Computed values

Q: What does PBE give for ferberite (iron tungstate)?
A: The DOS within ~0.4 eV of E_F is 0.453 states/eV per atom, the electron spin polarization in an energy window around E_F is -99.64 % and the maximum local spin moment is 3.495 μ_B.
Experimentally, it has an ordered moment of 4.75 μB (for Fe, at 30 K, by neutron diffraction, on a powder).